DFT results

Sc6UO12 in R-3, No. 148 by PBEsol+U → stiffness matrix element C33 282.4 GPa, stiffness matrix element C44 80.87 GPa, ν_H 0.320, isotropic aggregate V_P 7.028 km s⁻¹, v_t (polycrystal) 3.613 km s⁻¹, elastic Debye temperature θ_D 530.0 K
Nb8Au in I4/mmm, No. 139 by r2SCAN → stiffness matrix element C33 259.5 GPa, stiffness matrix element C44 46.03 GPa, ν_H 0.380, isotropic aggregate V_P 5.034 km s⁻¹, v_t (polycrystal) 2.217 km s⁻¹, elastic Debye temperature θ_D 284.8 K
CsScZnF6 in P312, No. 149 by PBEsol → stiffness matrix element C33 34.25 GPa, stiffness matrix element C44 12.25 GPa, ν_H 0.325, isotropic aggregate V_P 3.731 km s⁻¹, v_t (polycrystal) 1.899 km s⁻¹, elastic Debye temperature θ_D 239.8 K
CdI2-type SiS2 by r2SCAN+D3(BJ) → stiffness matrix element C33 34.99 GPa, stiffness matrix element C44 10.21 GPa, ν_H 0.212
VTa8 in I4/mmm, No. 139 by PBEsol → stiffness matrix element C33 287.1 GPa, stiffness matrix element C44 69.13 GPa, ν_H 0.355, isotropic aggregate V_P 4.267 km s⁻¹, v_t (polycrystal) 2.021 km s⁻¹, elastic Debye temperature θ_D 262.3 K
W8Re in I4/mmm, No. 139, using the Nb8Re cell parameters by r2SCAN → stiffness matrix element C33 395.2 GPa, stiffness matrix element C44 113.1 GPa, ν_H 0.250, isotropic aggregate V_P 4.578 km s⁻¹, v_t (polycrystal) 2.644 km s⁻¹, elastic Debye temperature θ_D 336.3 K
Ti4InC2O in P-6m2, No. 187 by PBEsol → stiffness matrix element C33 340.1 GPa, stiffness matrix element C44 108.0 GPa, ν_H 0.213, isotropic aggregate V_P 7.640 km s⁻¹, v_t (polycrystal) 4.615 km s⁻¹, elastic Debye temperature θ_D 660.8 K
ZrAgGa in P63/mmc by PBEsol → stiffness matrix element C33 141.4 GPa, stiffness matrix element C44 56.04 GPa, ν_H 0.294, isotropic aggregate V_P 4.877 km s⁻¹, v_t (polycrystal) 2.635 km s⁻¹, elastic Debye temperature θ_D 335.6 K
Sr2IrPt3In4 in P-4m2, No. 115 by HSE06 → stiffness matrix element C33 128.5 GPa, stiffness matrix element C44 19.59 GPa, ν_H 0.390, isotropic aggregate V_P 3.425 km s⁻¹, v_t (polycrystal) 1.457 km s⁻¹, elastic Debye temperature θ_D 172.4 K
La2Y2In2O in I4/mmm, No. 139 by HISS → stiffness matrix element C33 111.0 GPa, stiffness matrix element C44 34.01 GPa, ν_H 0.225, isotropic aggregate V_P 4.505 km s⁻¹, v_t (polycrystal) 2.683 km s⁻¹, elastic Debye temperature θ_D 293.0 K
Ru8Ni in I4/mmm, No. 139 by PBEsol → stiffness matrix element C33 510.9 GPa, stiffness matrix element C44 250.8 GPa, ν_H 0.251, isotropic aggregate V_P 6.923 km s⁻¹, v_t (polycrystal) 3.992 km s⁻¹, elastic Debye temperature θ_D 560.1 K
Fr2PdH4 in I4/mmm, No. 139 by r2SCAN → stiffness matrix element C33 24.64 GPa, stiffness matrix element C44 5.29 GPa, ν_H 0.330, isotropic aggregate V_P 1.885 km s⁻¹, v_t (polycrystal) 0.950 km s⁻¹, elastic Debye temperature θ_D 107.0 K
IrSn4 in P3121 by PBEsol → stiffness matrix element C33 172.5 GPa, stiffness matrix element C44 51.93 GPa, ν_H 0.295, isotropic aggregate V_P 3.935 km s⁻¹, v_t (polycrystal) 2.122 km s⁻¹, elastic Debye temperature θ_D 248.3 K [experiment: Debye temperature = 255 K (single crystal, calorimetric, low-temperature specific heat)]
Sc4AuAg2In in R-3m, No. 166 by HSE06 → stiffness matrix element C33 173.7 GPa, stiffness matrix element C44 34.59 GPa, ν_H 0.307, isotropic aggregate V_P 4.442 km s⁻¹, v_t (polycrystal) 2.343 km s⁻¹, elastic Debye temperature θ_D 284.6 K
RuCu2Al3 in P-3m1, No. 164 by PBEsol → stiffness matrix element C33 293.5 GPa, stiffness matrix element C44 49.04 GPa, ν_H 0.318, isotropic aggregate V_P 6.124 km s⁻¹, v_t (polycrystal) 3.162 km s⁻¹, elastic Debye temperature θ_D 448.5 K
Sc3PtCu2 in P4/mmm, No. 123 by r2SCAN → stiffness matrix element C33 161.8 GPa, stiffness matrix element C44 50.48 GPa, ν_H 0.309, isotropic aggregate V_P 4.877 km s⁻¹, v_t (polycrystal) 2.563 km s⁻¹, elastic Debye temperature θ_D 330.4 K
Ca3N2 in R-3c by r2SCAN → stiffness matrix element C33 122.6 GPa, stiffness matrix element C44 41.10 GPa, ν_H 0.273, isotropic aggregate V_P 6.989 km s⁻¹, v_t (polycrystal) 3.906 km s⁻¹, elastic Debye temperature θ_D 491.7 K
MgGeTeO6 in P312, No. 149 by r2SCAN → stiffness matrix element C33 174.9 GPa, stiffness matrix element C44 61.74 GPa, ν_H 0.258, isotropic aggregate V_P 6.725 km s⁻¹, v_t (polycrystal) 3.840 km s⁻¹, elastic Debye temperature θ_D 575.3 K
Nb7Ti in I4/mmm, No. 139 by PBEsol → stiffness matrix element C33 241.7 GPa, stiffness matrix element C44 14.60 GPa, ν_H 0.427, isotropic aggregate V_P 4.987 km s⁻¹, v_t (polycrystal) 1.785 km s⁻¹, elastic Debye temperature θ_D 233.1 K
Ta4FeCu3 in P4/mmm by r2SCAN → stiffness matrix element C33 256.2 GPa, stiffness matrix element C44 91.51 GPa, ν_H 0.389, isotropic aggregate V_P 4.390 km s⁻¹, v_t (polycrystal) 1.869 km s⁻¹, elastic Debye temperature θ_D 257.3 K
Mg2HgCdSe4 in P3m1, No. 156 by HSE06 → stiffness matrix element C33 79.97 GPa, stiffness matrix element C44 14.34 GPa, ν_H 0.351, isotropic aggregate V_P 3.761 km s⁻¹, v_t (polycrystal) 1.803 km s⁻¹, elastic Debye temperature θ_D 199.3 K
Al13C2 in R-3m, No. 166 by HISS → stiffness matrix element C33 142.9 GPa, stiffness matrix element C44 27.87 GPa, ν_H 0.335, isotropic aggregate V_P 7.428 km s⁻¹, v_t (polycrystal) 3.704 km s⁻¹, elastic Debye temperature θ_D 452.2 K
Na3TaSe4 in I-42m, No. 121 by PBEsol → stiffness matrix element C33 23.86 GPa, stiffness matrix element C44 3.50 GPa, ν_H 0.413, isotropic aggregate V_P 2.613 km s⁻¹, v_t (polycrystal) 1.004 km s⁻¹, elastic Debye temperature θ_D 106.9 K
chalcopyrite CuAlSe2 by r2SCAN → stiffness matrix element C33 100.4 GPa, stiffness matrix element C44 43.15 GPa, ν_H 0.308, isotropic aggregate V_P 4.880 km s⁻¹, v_t (polycrystal) 2.568 km s⁻¹, elastic Debye temperature θ_D 307.0 K